- MnB₂ in P6/mmm, at 15 GPa: LDA calculated band gap E_g 0.00 eV; vs experimental value: MnB2 (P6/mmm) at ambient pressure: band gap 0 eV (a metal, no gap)
- TiPdNi₂Si₄ in Pm: LDA volume per atom 13.1 Å³ per atom
- hcp Cu, (0001) in-plane biaxial strain of +2%, no out-of-plane cell relaxation: PBE (remark: without LO-TO splitting) highest phonon wavenumber at q = 0 (without LO–TO splitting) 236 cm⁻¹
- PbGe7 in P3m1: PET-OMat-S (machine-learned potential) lowest ω_opt(Γ) (< 0 if imaginary) 31.10 cm⁻¹
- Hf₃GeO₈ in Pmmm: PBEsol effective mass of electrons 0.35 m_e
- delafossite AgScO2 in R-3m: PBE lowest ω_opt(Γ) (< 0 if imaginary) 93.05 cm⁻¹
- alpha-Zn₃P₂: HSEsol calculated direct gap E_g,dir 1.122 eV; vs experimental value: band gap 1.5 eV
- ScInGa₂O₆ in R3, R3 chemical order, 50% hetero-pairs: MACE-MPA-0 (machine-learned potential) C44 65.75 GPa, ω_max(Γ) of the simulation cell 650.1 cm⁻¹, energy difference ΔE with respect to the R3 arrangement having 54% dissimilar-atom pairs -2.190 meV per atom, VRH Poisson's ratio 0.327, polycrystalline longitudinal sound velocity 6.809 km/s, isotropic aggregate V_S 3.452 km/s
- SnGeS₂ in Pmn2₁, +1.5% shear, axes [001] and [010]: rev-vdW-DF2 mean nearest-neighbour distance 2.555 angstrom, minimum first-shell distance around Sn 2.658 angstrom, distance from Sn to its farthest first-shell neighbor 2.667 angstrom
- V2MoReS8, sheet, +4.5% uniaxial strain in its plane, at right angles to a shortest lattice vector: PBE in-plane lateral strain -0.913 %
- Pb5S3Te2 in I-4m2: PBE formation energy from the elements -0.30 eV per atom
- Fe2CoPd2Ni in Amm2: PET-OMat-S (machine-learned potential) (remark: without LO-TO splitting) highest phonon wavenumber at q = 0 (without LO–TO splitting) 242 cm⁻¹
- Ta₃Nb₄N₇ in C2/m, at 6 GPa: PBE density of states within about 0.4 eV of the Fermi energy 0.379 states/eV per atom
- SnGeSi₄ in P3m1: PET-MAD-S 1.6 (machine-learned potential) shear modulus (VRH average) 42.01 GPa, aggregate Young's modulus Y (VRH) 105.8 GPa, C11 132.9 GPa, C12 45.42 GPa, C13 37.63 GPa, C33 153.6 GPa
- KMnOF3 in Pbam: PBE+U magnetization M 0.50 μ_B/atom
- Cd₂HgZnSe₄ in P3m1: PBE shear modulus (VRH average) 15.56 GPa, aggregate Young's modulus Y (VRH) 41.96 GPa, C11 65.72 GPa, C12 36.86 GPa, C13 31.59 GPa, C33 83.42 GPa
- Cs₂LiGaCl₆ in Fm3̄m: SevenNet-0 (machine-learned potential) formation energy from the elements -1.69 eV per atom
- B1 PbTe, ε_biax = +0.5% in the (001) plane: LDA volume per atom 32.4 Å³ per atom; vs experimental value: unstrained PbTe (Fm-3m): volume 33.73 Å³/atom (diffraction)
- TaVO5 in P2/m: PBEsol volume per atom 12.1 Å³ per atom; vs experimental value: TaVO5 (Pnma): volume 16.19 Å³/atom (diffraction)
- TiRuO₄ in P2₁/c: PBEsol density of states within about 0.4 eV of the Fermi energy 0.648 states/eV per atom, electron spin polarization in an energy window around E_F -12.45 %, maximum local spin moment 0.318 Bohr magnetons
- GaAlN₂ in P3m1, ε_biax = -1.5% in the (0001) plane: PBE a-axis length 3.125 angstrom, lattice constant c 15.52 angstrom, crystal density 4.733 g/cc, mean nearest-neighbour distance 1.915 angstrom, minimum first-shell distance around Al 1.901 angstrom, distance from Al to its farthest first-shell neighbor 1.906 angstrom
- In₂PN in P4̄m2: PBE lowest ω_opt(Γ) (< 0 if imaginary) 84.68 cm⁻¹
- graphite (C) in P63/mmc, +3.38% shear strain between [1-100] and [11-20]: GFN1-xTB (tight binding) lowest ω_opt(Γ) (< 0 if imaginary) 20.07 cm⁻¹
- CoNi₂Cu₂ in R3m, ε_biax = +0.5% in the (0001) plane: EAM (force field) volume per atom 11.4 Å³ per atom